MgCuAl4O8 in No. 216 by MACE-MPA-0 (machine-learned potential) -> lowest optical phonon at the zone centre (negative if imaginary) 157.4 cm⁻¹
Ti3Nb3Al2C4 in P3m1, +1.5% biaxial strain in the (0001) plane by DFT (LDA) -> computed band gap 0.00 eV
InAuO in Cmme by DFT (PBEsol) -> density of states within about 0.2 eV of the Fermi level 0.095 states/eV per atom
YGaO3 in No. 12 by DFT (r2SCAN) -> energy relative to the Pnma structure 167.0 meV/atom
YSc2InN4 in No. 119, -3% strain along [110], no Poisson relaxation by DFT (PBEsol) -> mean distance to the nearest neighbour 2.229 Å, shortest distance from Y to its first shell of neighbours 2.283 Å, longest distance from Y to its first shell of neighbours 2.389 Å
Al3B5N8 in No. 25, at p = 2 GPa by rev-vdW-DF2 -> lattice constant a 5.442 Å, lattice constant b 5.956 Å, lattice constant c 4.820 Å, density 2.626 g/cm³, mean distance to the nearest neighbour 1.516 Å, shortest distance from B to its first shell of neighbours 1.385 Å
Ba2TiSnO6 in No. 123, ε_[001] = +1%, uniaxial by DFT (r2SCAN) -> lattice constant a 5.730 Å, lattice constant c 4.120 Å, density 6.596 g/cm³, mean distance to the nearest neighbour 2.178 Å, shortest distance from O to its first shell of neighbours 1.975 Å, longest distance from O to its first shell of neighbours 2.077 Å
Hf2Zr3N5 in No. 166, ε_[010] = +0.5%, uniaxial by DFT (r2SCAN) -> volume 11.9 Å³ per atom
Ni2GeSi in Pmc21, +1.2% biaxial strain in the (001) plane by DFT (PBEsol) -> density of states within about 0.2 eV of the Fermi level 0.293 states/eV per atom, energy relative to the unstrained cell 2.557 meV/atom, mean in-plane stress, positive in tension 3.006 GPa
MgZn4S5 in No. 160 by SevenNet-0 (machine-learned potential) -> elastic constant C44 24.29 GPa
Mg3Ag13 in No. 99, ε_biax = -1% in the (001) plane by PET-OMAD-S (machine-learned potential) -> energy relative to the unstrained cell 1.185 meV/atom, mean in-plane stress, positive in tension -1.177 GPa
chalcopyrite ZnGeAs2, ε_[001] = -3%, uniaxial by CHGNet 0.3.0 (machine-learned potential) (remark: without LO-TO splitting) -> highest zone-center phonon 172 cm⁻¹; vs expt.: unstrained ZnGeAs2 (I-42d): highest zone-centre phonon 276 cm⁻¹ (room-temperature micro-Raman)
bcc Cs by DFT (PBE) -> density of states within about 0.2 eV of the Fermi level 1.270 states/eV per atom, mean Fermi velocity 5.495 10⁵ m/s
Sn2CGe in No. 160, ε_biax = +2.25% in the (0001) plane by revPBE -> computed band gap 0.00 eV
TaWCN in R3m by DFT (PBEsol) -> density 15.20 g/cm³, mean distance to the nearest neighbour 2.136 Å, lattice constant a 3.118 Å, lattice constant c 15.21 Å, mean distance from the W site to its 6 nearest neighbours 2.220 Å
CdZnTe2 in No. 156 by PBE0 -> computed band gap 2.35 eV
TiO2-II by PET-MAD-S 1.6 (machine-learned potential) -> volume 10.2 Å³ per atom; vs expt.: TiO2 (P42/mnm): volume 10.39 Å³/atom (300 K, diffraction)
GaAlN2 in No. 156, ε_biax = -3% in the (0001) plane by DFT (PBEsol) -> lattice constant a 3.052 Å, lattice constant c 5.173 Å, density 4.964 g/cm³, mean distance to the nearest neighbour 1.882 Å, shortest distance from Ga to its first shell of neighbours 1.902 Å, longest distance from Ga to its first shell of neighbours 1.946 Å
NaLaZr2O6 in No. 123 by SevenNet-l3i5 (machine-learned potential) -> elastic constant C44 48.12 GPa, Poisson's ratio (Hill average) 0.310, longitudinal speed of sound in a polycrystal 6.988 km/s, transverse speed of sound in a polycrystal 3.663 km/s, elastic Debye temperature 501.7 K
In3Ga2As5 in No. 8, ε_biax = -3% in the (100) plane by DFT (PBE) -> longest distance from As to its first shell of neighbours 2.677 Å, strain normal to the (100) plane 2.132 %
Fe2CoPt in No. 47 by PET-OMat-S (machine-learned potential) -> volume 12.7 Å³ per atom
Cs3RbLi2In2I12 in No. 160 by DFT (r2SCAN) -> volume 42.2 Å³ per atom
PtPb2 in P31m by SevenNet-l3i5 (machine-learned potential) -> elastic constant C44 8.01 GPa, highest zone-centre vibration of the computed cell 126.9 cm⁻¹, Poisson's ratio (Hill average) 0.352, longitudinal speed of sound in a polycrystal 1.728 km/s, transverse speed of sound in a polycrystal 0.826 km/s, elastic Debye temperature 91.95 K
CdHgSe2 in No. 156, +1.5% strain along [1-100], no Poisson relaxation by Stillinger-Weber (force field) (remark: without LO-TO splitting) -> highest zone-center phonon 246 cm⁻¹
BaIn2 in P4/nmm by DFT (r2SCAN) -> computed band gap 0.00 eV
Cs2WTlF6 in Fm-3m by LAK -> density of states within about 0.2 eV of the Fermi level 1.635 states/eV per atom
Mg4ZnSe5 in No. 87 by PBE+D3(BJ) -> hole mass (harmonic mean over directions) 0.600 m_e, shear modulus (Hill average) 47.90 GPa, Young's modulus (Hill average) 115.9 GPa, elastic constant C11 132.1 GPa, elastic constant C12 35.39 GPa
Ge2SSe in Pmn21 by rev-vdW-DF2 -> hole mass (harmonic mean over directions) 0.320 m_e
BiSbSe2Te, atomically thin sheet, both in-plane lattice constants changed by +2% by HSE06@PBE -> ionization energy 6.09 eV
Cs2InYBrCl5 in No. 107 by DFT (PBE) -> density 3.115 g/cm³, mean distance to the nearest neighbour 2.929 Å, lattice constant a 8.092 Å, lattice constant c 11.83 Å, mean distance from the Y site to its 6 nearest neighbours 2.673 Å
Sc3SbSe3Te3 in Pm by PBE+D3(BJ) -> formation energy -1.09 eV per atom
TiGeC2 in No. 186 by PET-OMat-S (machine-learned potential) -> shear modulus (Hill average) 68.97 GPa, Young's modulus (Hill average) 180.4 GPa, elastic constant C11 283.8 GPa, elastic constant C12 104.4 GPa, elastic constant C13 86.19 GPa, elastic constant C33 289.3 GPa